First-principles data

Task: estimate the r2SCAN result for In2SeY2 (space group #12).
Answer: near-Fermi-level density of states (DOS, window half-width ≈ 0.4 eV) 0.233 states/eV per atom and highest phonon frequency at q = 0 for the cell used in the calculation 203.8 cm^-1

Task: estimate the r2SCAN+rVV10 result for TlF (thallium fluoride) (space group #129).
Answer: a-axis lattice constant 3.643 Å, lattice constant c 6.131 Å, density 9.120 g/cm^3, avg. NN distance rNN 2.421 Å and average distance from Tl to its 5 nearest neighbors 2.636 Å
Experimentally, TlF (P4/nmm) has a = 3.783, c = 6.123 Å (diffraction). Experimentally, TlF (Pbcm) has a density of 8.23 g/cm³ (277 K).

Task: estimate the r2SCAN result for Ti3W5 (space group #6).
Answer: near-Fermi-level density of states (DOS, window half-width ≈ 0.2 eV) 0.901 states/eV per atom

Q: What does DD-RSH-CAM give for AlHKP (space group #186)?
A: The calculated energy band gap is 3.55 eV.

Q: What does HSE06 give for CuNb2OS5 (space group #1) (+3% uniaxial strain along [010])?
A: The cell volume per atom is 21.9 Å3/atom.

Task: estimate the PET-OMat-S (machine-learned potential) result for Nb3W (space group #223) (+2.25% shear strain between [001] and [110]).
Answer: lowest q = 0 optical phonon frequency ν_opt (minus sign if imaginary) 103.7 cm^-1

Q: What does PET-MAD-S 1.6 (machine-learned potential) give for Al3Pt2 (space group #164)?
A: The cell volume per atom is 16.0 Å3/atom.

Q: What does OFR2 give for Mo2NbSe2Te4 (space group #156) (remark: doubtful: it includes the strain energy of another functional's geometry)?
A: The heat of formation is -0.51 eV per atom.

Q: What does LDA give for S2SeTeZn4 (space group #12)?
A: The heat of formation is -0.45 eV per atom.

Q: What does PBEsol give for COSn4 (space group #10) (remark: without LO-TO splitting)?
A: The top zone-centre optical mode is 406 cm^-1.

Q: What does r2SCAN give for CLu3 (space group #71) (on the lattice of Y3C)?
A: The near-Fermi-level density of states (DOS, window half-width ≈ 0.2 eV) is 1.154 states/eV per atom and the mean Fermi velocity ⟨vF⟩ is 1.873 10⁵ m/s.

Task: estimate the r2SCAN result for AlIn3N4 (space group #215).
Answer: B0 156 GPa